Computed values

| Formula | Symmetry | Functional | Volume [Å³/atom] | experimental value |
|---|---|---|---|---|
| rocksalt gallium nitride | Fm-3m | PET-MAD-S 1.6+D3(BJ) (machine-learned potential) | 9 | GaN (P63mc): volume = 11.52 Å³/atom (diffraction) |
| TiSi2 | Fm-3m | GGA-PBEsol | 17 | TiSi2 (Fddd): volume = 14.14 Å³/atom (diffraction) |
| PtCdPb | Imma | LDA | 21 | - |
| tetragonal ordered Cs0.5Rb1.5FBr | I4/mmm | LDA | 32 | - |